DFT results

Formula, Space group, System, Functional, Remark, Atomic volume [Å3/atom], measured
HgTe, "P42/mnm, no. 136", -, PBE0, -, 37.1, HgTe (F-43m): volume = 34.01 Å³/atom (diffraction)
Ba2GaSi, "Amm2, no. 38", -, vdW-DF2, -, 36.4, -
Cu3VS3Se, "R3m, no. 160", +1.5% uniaxial strain along [11-20], r2SCAN, -, 20.1, -
Cd2GeO4, "I-42m, no. 121", -, r2SCAN+D3(BJ)-ATM, -, 16.0, Cd2GeO4 (Pnma): volume = 13.54 Å³/atom (diffraction)
alpha-Ti, -, +2.4% biaxial strain in the (10-10) plane, HISS, -, 17.6, unstrained Ti (P63/mmc): volume = 17.66 Å³/atom (diffraction)
LaLuFe2O6, "R32, no. 155", -, PBEsol, doubtful, 10.7, -
Na3TaS4, I-42m, -, SevenNet-0 (machine-learned potential), -, 28.8, -
Ba2HfSe4, I4/mmm, +1.5% biaxial strain in the (001) plane, mBEEF, -, 32.0, -
cubic WO3, -, +2.4% biaxial strain in the (111) plane, r2SCAN, -, 13.9, unstrained WO3 (P21/c): volume = 13.24 Å³/atom (diffraction)
stannite Cu2ZnGeSe4, "I-42m, no. 121", -3.6% uniaxial strain along [100], PBEsol0, -, 21.1, unstrained Cu2ZnGeSe4 (I-42m): volume = 21.73 Å³/atom (diffraction)
CaPd3Ge, "P4mm, no. 99", -, PBEsol, -, 18.1, -
Zn3SiGe2P6, "C2, no. 5", -, HSE06, -, 19.7, -
GeSi2, "I41/amd, no. 141", -, PBEsol, -, 20.8, -
CsRbLiSb, "P21/m, no. 11", -, SevenNet-0+D3(BJ) (machine-learned potential), doubtful: it relaxed to a cell whose proportions differ from the given one's by over 8%, 40.5, -
LaZnGa2Al4, "P4/mmm, no. 123", -, PBEsol, -, 19.0, -
HfTaNbSi6, "P2, no. 3", -, BEEF-vdW, -, 15.1, -